Computed values

crystal & space group & system & method & remark & top zone-centre optical mode [cm^-1] & experiment \\
\hline
NaAlSe2 & C2/c & -0.8% biaxial strain in the (001) plane & DFT (r2SCAN) & without LO-TO splitting & 423 & - \\
4H-SiC & - & biaxial ε$_∥$ = -0.5%, (11$\bar{2}$0) plane & DFT (r2SCAN) & without LO-TO splitting & 939 & unstrained SiC (3-layer polytype, F-43m): highest zone-centre phonon = 795 cm⁻¹ (Raman) \\
Ag$_2$CdGeS$_3$Se & Cm, no. 8 & - & DFT (PBEsol) & without LO-TO splitting & 359 & - \\
TiSiC$_2$ & P$\bar{4}$m2, no. 115 & uniaxially strained by -2% along [001] & DFT (PBEsol) & without LO-TO splitting & 806 & - \\
tin silicide (Sn$_7$Si) & R3m, no. 160 & biaxial ε$_∥$ = +1.5%, (11$\bar{2}$0) plane & PET-OMAD-S (machine-learned potential) & without LO-TO splitting & 300 & - \\
L12 ZrPt3 & Pm-3m & -0.75% biaxial strain in the (001) plane & EAM (force field) & without LO-TO splitting & 179 & - \\
aluminum lead bromide (Al$_2$PbBr$_6$) & R3, no. 146 & - & vdW-DF2 & without LO-TO splitting & 453 & - \\
InGa$_3$P$_3$Sb & P3m1, no. 156 & - & AM05 & without LO-TO splitting & 360 & - \\
MgZrIrIn & F-43m & -1.5% biaxial strain in the (001) plane & DFT (r2SCAN) & without LO-TO splitting & 300 & - \\
BSeCl & Amm2, no. 38 & - & rVV10 & without LO-TO splitting & 944 & - \\
InGa$_2$NAs$_2$ & Imm2, no. 44 & - & hybrid DFT (HSE06) & without LO-TO splitting & 446 & - \\
platinum silicide (Pt$_3$Si) & Pm$\bar{3}$m, no. 221 & - & hybrid DFT (HSE06) & without LO-TO splitting & 201 & - \\
iron germanide (Fe$_3$Ge) & Pm$\bar{3}$m, no. 221 & uniaxially strained by -2% along [111] & SevenNet-0 (machine-learned potential) & without LO-TO splitting & 224 & - \\
Fe2Si & P-3m1 & +1% biaxial strain in the (0001) plane & SevenNet-l3i5 (machine-learned potential) & without LO-TO splitting & 341 & - \\
Pt3Mg & Pm-3m & - & vdW-DF2 & without LO-TO splitting & 229 & - \\
yttrium indium gallium antimonide (Y$_2$In$_3$Ga$_3$Sb$_8$) & P3m1, no. 156 & - & PET-OMat-S (machine-learned potential) & without LO-TO splitting & 198 & - \\
Zn$_4$SSe$_2$Te & Pmm2, no. 25 & [100]–[010] shear strain: +1.2% & PET-MAD-S 1.6 (machine-learned potential) & without LO-TO splitting & 290 & - \\
TaNbCr4 & F-43m & - & DFT (r2SCAN) & without LO-TO splitting & 412 & - \\
Sn$_2$Ge$_5$C & Cmm2, no. 35 & - & DFT (r2SCAN) & without LO-TO splitting & 494 & - \\
calcium silicide (CaSi$_2$) & P6/mmm, no. 191 & keeping the BaSi$_2$ lattice & DFT (r2SCAN) & without LO-TO splitting & 428 & unstrained CaSi2 (layered Zintl phase, R-3m): highest zone-centre phonon = 415 cm⁻¹ (powder, Raman spectroscopy) \\
Si$_2$CN$_4$ & Aea2, no. 41 & [001]–[100] shear strain: +0.75% & r2SCAN+D3(BJ)-ATM & without LO-TO splitting & 2340 & - \\
yttrium platinum telluride (Y$_2$Pt$_2$Te) & P$\bar{6}$m2, no. 187 & - & PET-OMat-S (machine-learned potential) & without LO-TO splitting & 190 & - \\
lithium vanadium fluoride (LiVF$_6$) & C2/m, no. 12 & - & DFT (r2SCAN) & without LO-TO splitting & 688 & - \\
HfZr5Rh4Cu2 & I4mm & +4.5% biaxial strain in the (110) plane, other dimensions held & PET-OMat-S (machine-learned potential) & without LO-TO splitting & 170 & - \\
sodium lead mercury chloride (Na$_2$PbHgCl$_6$) & R3, no. 146 & uniaxially strained by +1.5% along [1$\bar{1}$00] & DFT (r2SCAN) & without LO-TO splitting & 239 & - \\
CaPdSn intermetallic & P4/nmm, no. 129 & - & SevenNet-l3i5 (machine-learned potential) & without LO-TO splitting & 158 & - \\
Ca$_2$AsSb$_2$ & Immm, no. 71 & - & hybrid DFT (HSE06) & without LO-TO splitting & 218 & - \\
Ag$_3$H$_2$F & I4/mmm, no. 139 & - & hybrid DFT (HSE06) & without LO-TO splitting & 1632 & - \\
MgGa2Se4 & R-3m & on the lattice of MgAl2Se4 & DFT-LDA & without LO-TO splitting & 327 & - \\
AsF$_4$ & P1, no. 1 & at p = 1.5 GPa & rVV10 & without LO-TO splitting & 685 & - \\
Ga$_2$Al$_2$PBi$_3$ & R3m, no. 160 & - & PET-MAD-S 1.6 (machine-learned potential) & without LO-TO splitting & 409 & - \\
nickel boride (Ni$_2$B) & I4/mcm, no. 140 & uniaxially strained by +1.2% along [001] & DFT (r2SCAN) & without LO-TO splitting & 496 & - \\